crystal & symmetry & case & experiment & theory & remark & result \\
\hline
MgHgZn2Te4 & P-4m2 & -2.25% uniaxial strain along [100] & - & PBE+D3 & - & electron effective mass m* 0.08 m_e \\
KCd$_4$P$_3$ & #166 & (0001) biaxial strain, ε = +1.5% & - & GGA-PBEsol & without LO-TO splitting & highest Γ-point phonon frequency 271 cm-1 \\
Zr3NiSi4 & Pm & - & - & GGA-PBEsol & - & electronic density of states near the Fermi level (within about 0.2 eV) 0.504 states/eV per atom \\
CoNiAl$_2$ & #63 & - & - & GGA-PBE & - & total magnetic moment per atom 0.10 Bohr magnetons per atom \\
TiNbO4 & Cmmm & - & - & SevenNet-0 (machine-learned potential) & - & E$_{form}$ -2.76 eV per atom \\
CeMg2Si2-type BaPd$_2$As$_2$ & - & - & - & GGA-PBEsol & - & lowest q = 0 optical phonon frequency ν$_{opt}$ (minus sign if imaginary) 80.90 cm-1 \\
FeCoSi$_4$ & #166 & - & - & vdW-DF & - & computed band gap E$_g$ 0.00 eV \\
Ge$_2$Sc$_2$Te$_5$ & #164 & - & - & MACE-MPA-0 (machine-learned potential) & doubtful: it includes the strain energy of another functional's geometry & E$_{form}$ -0.68 eV per atom \\
Mg$_6$SnZnSe$_8$ & #12 & (001) biaxial strain, ε = -2% & - & GGA-PBE & doubtful: the gap is so narrow that the bands may be inverted & electron effective mass m* 0.28 m_e \\
Sc$_2$In$_3$Al$_2$N$_7$ & #160 & under uniaxial strain of +0.5% in the [0001] direction & - & r²SCAN & - & electron effective mass m* 0.58 m_e \\
fcc Ag & - & - & volume 17.05 Å³/atom (293 K, diffraction) & optB88-vdW & - & mean atomic volume 17.7 Å^3/atom \\
BaAl$_2$ZrO$_6$ & #155 & - & - & rev-vdW-DF2 & doubtful: it includes the strain energy of another functional's geometry & E$_{form}$ -3.12 eV per atom \\